Computed values

Crystal & Symmetry & Case & Theory & Result & observed \\
\hline
LaCu$_{2}$Ni$_{3}$ & P6/mmm & - & HSEsol & average DOS within approximately ±0.2 eV of the Fermi level 0.324 states/eV per atom & - \\
MnFe$_{2}$Ga & Fm$\bar{3}$m & fixed MnFe$_{2}$Si cell & vdW-DF-cx & average DOS within approximately ±0.2 eV of the Fermi level 0.395 states/eV per atom; average electron speed at the Fermi level 1.618 10⁵ m/s; electron spin polarization in an energy window around E$_{F}$ 72.65 %; highest spin magnetic moment among all atomic sites 2.191 μB & - \\
cubic zirconium nitride & - & +3% (111) biaxial strain & GGA-PBEsol & average DOS within approximately ±0.2 eV of the Fermi level 0.324 states/eV per atom; average electron speed at the Fermi level 10.04 10⁵ m/s; isotropically averaged Drude plasma energy 8.536 eV; bare in-plane plasma frequency ω$_{p}$,ab 8.471 eV; ω$_{p}$ ∥ c 8.664 eV; ρ × λ (directional average) 6.986 10⁻¹⁶ Ω m² & ZrN (Fm-3m): plasma energy 7.35 eV (film, 295 K, Drude-Lorentz fit to published optical spectra), plasma energy 7.66 eV (film, 295 K, Drude-Lorentz fit to published optical spectra), plasma energy 8.08 eV (film, Drude-Lorentz fit to a published dielectric function) \\
CuPtF$_{6}$ & R$\bar{3}$ & +1% [0001] uniaxial strain & r²SCAN & average DOS within approximately ±0.2 eV of the Fermi level 0.646 states/eV per atom; electron spin polarization in an energy window around E$_{F}$ -100 %; highest spin magnetic moment among all atomic sites 0.792 μB; energy difference ΔE with respect to the unstrained lattice 0.204 meV per atom; σ (uniaxial, tension positive) 0.575 GPa & - \\
CdHf$_{3}$N$_{4}$ & Pm$\bar{3}$m & - & GGA-PBEsol & average DOS within approximately ±0.2 eV of the Fermi level 0.159 states/eV per atom; G$_{Hill}$ 152.2 GPa; polycrystalline Young's modulus (Hill) 381.8 GPa; elastic stiffness constant C$_{11}$ 518.0 GPa; elastic stiffness constant C$_{12}$ 129.4 GPa; elastic stiffness constant C$_{44}$ 129.2 GPa & - \\
VAu & P4/nmm & under 4 GPa & LDA & average DOS within approximately ±0.2 eV of the Fermi level 1.356 states/eV per atom; average electron speed at the Fermi level 2.055 10⁵ m/s; electron spin polarization in an energy window around E$_{F}$ 5.20 %; highest spin magnetic moment among all atomic sites 0.229 μB & - \\
ordered Ta$_{0.5}$Nb$_{0.5}$P & Pmm2 & -1.5% (010) biaxial strain & optPBE-vdW & average DOS within approximately ±0.2 eV of the Fermi level 0.114 states/eV per atom; energy difference ΔE with respect to the unstrained lattice 7.478 meV per atom; half-trace of the in-plane stress tensor (compression negative) -4.863 GPa & - \\
Pt5Tl & Cmmm & - & GAM & average DOS within approximately ±0.2 eV of the Fermi level 1.079 states/eV per atom & - \\